When a (110)-oriented surface of rock-salt titanium mononitride (Fm$\bar{3}$m) (7.5-Å-thick slab) is calculated with DFT-PBEsol, the density of electronic states g(E) within roughly 0.2 eV on either side of the Fermi level is 0.495 states/eV per atom.
We ran DFT-PBE on a neutral Te vacancy defect (6-fold site) in a sheet of S$_3$Sb$_4$Te$_3$ (simulation box of 20 atoms) and found that its E$_{vac}$ − E$_{CBM}$ is 4.50 eV.
When a neutral O vacancy defect (3-fold site) in orthorhombic CuO$_3$Ta (Cmcm) (simulation box of 30 atoms) is calculated with DFT-PBEsol, the calculated largest E$_g$ near the Fermi energy is 1.603 eV and the calculated HOMO-LUMO gap is 1.603 eV. Measurements on undoped CuO3Ta (R-3c) find a band gap of 2.23 eV (powder, diffuse reflectance).
We ran DFT-PBEsol on a (010)-oriented surface of monoclinic GeO$_4$Sn (P2$_1$/c) (9.9-Å-thick slab) (remark: doubtful: it includes the strain energy of another functional's geometry) and found that its surface energy is 1.38 J/m2.
We ran DFT-PBEsol on L12 FeNi$_3$ (Pm$\bar{3}$m) and found that its atomic volume is 10.6 Å^3/atom. When it is measured, the volume is 11.14 Å³/atom (diffraction).
When a (11$\bar{2}$0)-oriented surface of hexagonal AgAl (P$\bar{6}$m2) (7.4-Å-thick slab) is calculated with DFT-PBE, the work function Φ is 4.19 eV.
When a neutral B vacancy (next to 3 N and 1 P) in B2NP (R3m) (28-atom cell) is calculated with r2SCAN+rVV10, the calculated largest E$_g$ near the Fermi energy is 0.512 eV and the calculated HOMO-LUMO gap is 0.000 eV.
When a (100)-oriented surface of monoclinic CrSi$_4$W (C2/m) (15.3-Å-thick slab) is calculated with DFT-r2SCAN (remark: doubtful), the work function Φ is 4.44 eV.
When a sheet of Si3H is calculated with DFT-HSE06, the calculated smallest valence-to-conduction band gap at the same k-point is 2.629 eV.
We ran PET-OMat-S (machine-learned potential) on neutral Al on the Nb site in tetragonal AlCo$_2$Nb (P4/mmm) (relative to the pure elements, supercell of 32 atoms) and found that its formation enthalpy is -0.33 eV.
When a (10$\bar{1}$0)-oriented surface of hexagonal-diamond germanium (3.5 Å thick hydrogen-passivated film) is calculated with DFT-PBEsol, the ionization energy is 4.80 eV.
We ran TPSS on a (101)-oriented surface of tetragonal Hf$_2$N$_2$O (I4/mmm) (11.2-Å-thick slab) (remark: doubtful: it includes the strain energy of another functional's geometry) and found that its surface energy is 1.07 J/m2.
When a (0001)-oriented surface of hexagonal lutetium (Lu) (P6$_3$/mmc) (10.7-Å-thick slab) is calculated with DFT-PBE, the density of electronic states g(E) within roughly 0.2 eV on either side of the Fermi level is 1.956 states/eV per atom.
When substitutional I on the Te site (6-fold site) in a sheet of Bi$_2$SnTe$_4$ (I doping level: 25%) is calculated with DFT-PBEsol, the cell length a is 4.503 Å, the geometric thickness (center to center of the outermost atoms) is 11.09 Å, the doped-site bond distance d$_{avg}$, averaged over the 6 nearest neighbours is 3.400 Å and the relative change in area per atom is 6.479 %.
We ran PW91 on a (001)-oriented surface of monoclinic lead selenite (PbSeO$_3$) (P2$_1$/m) (19.2-Å-thick slab) (remark: doubtful: the cells may differ in a second way, such as a distortion that only some of them made, so their differences needn't come from the stated change) and found that its E$_{vac}$ − E$_{CBM}$ is 2.67 eV.
When a (010)-oriented surface of orthorhombic AsGa$_2$In$_3$P$_4$ (Imm2) (4.1-Å-thick slab) is calculated with DFT-PBEsol, the ionization energy is 5.03 eV.
When trigonal Al$_2$B$_2$NP$_3$ (P3m1) is calculated with PET-OMat-S (machine-learned potential), the ΔE$_f$ is -0.44 eV atom⁻¹.
We ran PET-OMat-S (machine-learned potential) on CsCl-type LiPd (Pm$\bar{3}$m) and found that its atomic volume is 13.4 Å^3/atom. Measurements on it find a volume of 13.31 Å³/atom (diffraction).
We ran PET-OMAD-S (machine-learned potential) on orthorhombic Mo$_2$Ta$_2$W (Fmmm) (remark: without LO-TO splitting) and found that its top zone-centre optical mode is 224 cm^-1.
We ran DFT-PBEsol on trigonal GeSiSn (P3m1) and found that its density of electronic states g(E) within roughly 0.4 eV on either side of the Fermi level is 0.080 states/eV per atom.
When a neutral Cu vacancy defect in tetragonal BaCu$_2$O$_5$Y (P4/mmm) (simulation box of 36 atoms) is calculated with DFT-PBE, the average outward displacement of the defect's nearest neighbors is 0.131 Å and the largest host-atom relaxation distance is 0.212 Å.
When substitutional S on the N site (site 1 of 4) in α-silicon nitride (P31c) (site fraction 1/16) is calculated with PW91, the total spin magnetic moment of the cell is 1 μB and the largest local spin magnetic moment μ$_{spin}$ is 0.230 μB.
We ran DFT (LDA) on a (110)-oriented surface of alpha-tin (9.5 Å thick hydrogen-passivated film) and found that its E$_{vac}$ − E$_{CBM}$ is 4.10 eV.
We ran DFT-PBEsol on a (001) thin film of Ge$_2$HfSi$_4$Ta$_2$ (thickness t ≈ 13 Å (ordered-cell indices)) and found that its cell length a is 4.871 Å, its cell length b is 8.412 Å, its avg. NN distance r$_{NN}$ is 2.610 Å and its geometric thickness (center to center of the outermost atoms) is 11.42 Å.
When tetragonal Ba$_6$O$_2$PbSn (P4/mmm) is calculated with SevenNet-0+D3(BJ) (machine-learned potential), the B$_0$ is 42 GPa.
When a (100)-oriented surface of monoclinic GaPRu$_2$ (P2$_1$) (14.3-Å-thick slab) is calculated with DFT-PBEsol, the work function Φ is 4.46 eV.
When substitutional O on the N site (next to 2 In and 4 Sc) in tetragonal InN$_2$Sc (P4/mmm) (site fraction 1/16) is calculated with DFT-PBE (remark: doubtful), the total spin magnetic moment of the cell is 0.417 μB and the largest local spin magnetic moment μ$_{spin}$ is 0.027 μB.
When a (11$\bar{2}$0)-oriented surface of rhombohedral NiSi$_4$Ti (R$\bar{3}$m) (5.5-Å-thick slab) is calculated with DFT-r2SCAN, the surface energy is 1.62 J/m2.
When a (001) film of ZnP2 (about 14 Å thick, with Sb for the outermost P) is calculated with PBE+D3(BJ), the ionization energy is 4.36 eV.
We ran DFT-HSE06 on rhombohedral Cd$_2$Ge$_3$O$_{12}$SnZn$_2$ (R3) (remark: doubtful: it includes the strain energy of another functional's geometry) and found that its energy of mixing ΔE$_{mix}$ (reference states: CdZnSn$_2$O$_6$ and CdZnGe$_2$O$_6$, both in space group R3) is 12.48 meV per atom.
We ran revPBE on cubic C$_2$N$_4$Si (Pn$\bar{3}$m) and found that its calculated largest E$_g$ near the Fermi energy is 4.289 eV and its calculated HOMO-LUMO gap is 4.289 eV.
We ran DFT-PBEsol on a (110)-oriented surface of tetragonal HfN$_3$Ti$_2$ (I4/mmm) (6.5-Å-thick slab) and found that its density of electronic states g(E) within roughly 0.2 eV on either side of the Fermi level is 0.359 states/eV per atom.